Simulation summary

tetragonal AgLaS (#129); GGA-PBEsol; atomic volume 25.4 Å^3/atom
trigonal CoGaO₆Sr (#163); GGA-PBEsol (remark: doubtful: two programs disagree under PBEsol); net magnetization 0.44 μ_B/atom
orthorhombic CoNi₄Pd₂ (#44), fixed Fe₂CoNi₄ cell; HSE12s; theoretical VBM–CBM gap 0.00 eV
monoclinic AgBi₂FS₃ (#11); GGA-PBEsol; E_f -0.67 eV per atom
wurtzite-stannite Cu2CdGeS4 (Pmn21), +1% biaxial strain in the (010) plane; HSE06; atomic volume 20.3 Å^3/atom [experiment: unstrained Cu2CdGeS4 (Pmn21): volume = 19.85 Å³/atom (diffraction)]
Ag2Li2TiS4 (I-42m), +2% uniaxial strain along [001], other dimensions held; HSE06; threshold energy for strong absorption (10 per micrometer) 3.385 eV; reflectance (589 nm) 16.76 %; index of refraction at 589 nm 2.386; extinction coefficient κ (λ = 589 nm) 0.000; index of refraction at 193 nm 1.365; extinction coefficient κ (λ = 193 nm) 0.844
tetragonal Au₂BRh₄Sc₂ (#139); MACE-MPA-0 (machine-learned potential); C44 41.41 GPa; ν_H 0.361; aggregate compressional wave velocity V_P 4.662 km/s; polycrystalline transverse sound velocity 2.175 km/s; elastic Debye temperature θ_D 294.7 K
tetragonal C₂MnSc (#129); r²SCAN; DOS within ~0.2 eV of E_F 0.327 states/eV per atom; spin polarization P close to the Fermi level -39.98 %; maximum atom-resolved spin moment 2.135 Bohr magnetons